Computed values

| compound | space group | case | functional | remark | result | measured |
|---|---|---|---|---|---|---|
| anatase HfO2 | - | (001) surface plane, 5.2 Å film | HSE06@PBE | - | theoretical VBM–CBM gap 5.37 eV | bulk HfO2 (monoclinic, P21/c): band gap = 5.7 eV |
| ordered AlAs0.25P0.75 | P-43m, No. 215 | - | GGA-PBEsol | - | empirically estimated Vickers hardness 6.694 GPa; polycrystalline longitudinal elastic wave velocity vl 7.228 km/s; polycrystalline shear wave velocity 4.034 km/s; θD^el 484.6 K | - |
| Zr2S3Se | P3m1 | neutral Se-on-S antisite (site 3 of 3), 24-atom cell | PBE+D3(BJ) | - | mean outward displacement of first-shell atoms from the defect site 0.068 angstrom; maximum change in position of a host atom 0.275 angstrom | - |
| bcc Cr | - | Ti on a lattice site (Ti_Cr), 12.5% Ti | r²SCAN | - | density of electronic states g(E) within roughly 0.4 eV on either side of the Fermi level 0.630 states/eV per atom | - |
| TaZrS4 | P2/m | neutral S vacancy (next to 1 Ta and 2 Zr), 24-atom cell, from the pure elements | PBE+D3(BJ) | - | E_f 3.51 eV | - |
| AlScO3 | C2/m, No. 12 | - | MACE-MPA-0 (machine-learned potential) | - | enthalpy of formation -3.43 eV/atom | - |
| In2AlAs3 | P3m1, No. 156 | Si incorporated on the As sublattice (Si_As) (site 5 of 6), 1 in 24 | r²SCAN | doubtful: the moment doesn't fit the electron count, so bands are partly filled on this k-mesh | cell spin magnetic moment 0.556 Bohr magnetons; largest local magnetic moment (spin contribution) 0.083 Bohr magnetons | - |
| W2S3Se | Cm | sheet, 1 layer | PBE+D3(BJ) | doubtful | E_vac − E_CBM 3.90 eV | - |
| 2H-WSSe | P63mc | sheet, 3 layers | r2SCAN+D3(BJ) | - | theoretical VBM–CBM gap 0.44 eV | WSSe (P3m1): optical gap = 1.84 eV (film, 1 layer, photoluminescence band centre) |
| θ-Al2Cu | I4/mcm | - | WC | - | density of electronic states g(E) within roughly 0.2 eV on either side of the Fermi level 0.338 states/eV per atom | - |
| Y2Ti2GeSi | P4mm | neutral Ti-on-Y antisite (next to 1 Ge, 4 Si and 4 Ti), 24-atom cell | LDA | - | density of electronic states g(E) within roughly 0.4 eV on either side of the Fermi level 1.016 states/eV per atom | - |
| Mg2Hg3STe4 | Cm | neutral S-on-Te antisite (site 2 of 4), 30-atom cell | HSE03 | - | theoretical largest gap near EF 0.721 eV; theoretical E_LUMO − E_HOMO 0.721 eV | - |
| ordered AlAs0.75P0.25 | P-43m, No. 215 | - | GGA-PBE | doubtful: it includes the strain energy of another functional's geometry | excess enthalpy over a mechanical mixture of F-43m AlP and F-43m AlAs 5.992 meV/atom | - |
| CoCu3 | Pm-3m, No. 221 | - | GGA-PBE | - | density of electronic states g(E) within roughly 0.2 eV on either side of the Fermi level 0.989 states/eV per atom; average electron speed at the Fermi level 2.310 10⁵ m/s; spin polarisation in the vicinity of the Fermi level -69.48 %; largest local magnetic moment (spin contribution) 1.316 Bohr magnetons | - |
| CsRbAgInBr6 | F-43m, No. 216 | - | PBE+D3 | - | atomic volume 33.9 Å3/atom | - |
| HfW | Pm-3m, No. 221 | (110) surface plane, 14.0 Å film | r²SCAN | - | density of electronic states g(E) within roughly 0.2 eV on either side of the Fermi level 1.368 states/eV per atom | - |
| RbMgH3 | Pm-3m | neutral Mg interstitial, 40-atom cell, from the pure elements | r²SCAN | doubtful: it includes the strain energy of another functional's geometry | E_f 5.24 eV | - |
| ZrSn3O8 | I-42m, No. 121 | - | r²SCAN | doubtful: the cell and its end members may not have kept one structure | excess enthalpy over a mechanical mixture of P42/nmc ZrO2 and P42/nmc SnO2 -6.729 meV/atom | - |
| CdP2SnS6 | R-3, No. 148 | free-standing 2D crystal, 2 layers | PBE+D2 | - | E_vac − E_CBM 4.02 eV | - |
| YOCl | P4/nmm, No. 129 | S incorporated on the Cl sublattice (S_Cl), under -1.5% of biaxial strain in the (001) plane, 1 in 8 | GGA-PBEsol | - | cell spin magnetic moment 1 Bohr magnetons; largest local magnetic moment (spin contribution) 0.417 Bohr magnetons | - |
| Sb2Se3 | Pnma, No. 62 | - | PBE+D3(BJ) | - | cell length a 11.68 angstrom; lattice parameter b 3.989 angstrom; c-axis lattice parameter 11.31 angstrom | a = 11.775, b = 3.975, c = 11.626 Å (orthorhombic, 300 K, Pnma setting, powder XRD, on the paper's own axes) |
| geversite (PtSb2) | - | neutral N in an interstitial position (N_i), 24-atom cell | r²SCAN | - | density of electronic states g(E) within roughly 0.4 eV on either side of the Fermi level 0.225 states/eV per atom | - |
| ordered In0.5Ga0.5P | Pmn21, No. 31 | (100) surface plane, 4.0 Å film | GGA-PBE | - | theoretical direct band gap 2.016 eV | bulk In0.5Ga0.5P (alloy, F-43m): band gap = 1.9 eV (295 K) |
| In2AlGaN4 | Pm | - | GGA-PBE | - | mean bond length at the Ga site for 4-fold coordination 2.014 angstrom; mean bond length at the Al site for 4-fold coordination 1.958 angstrom | - |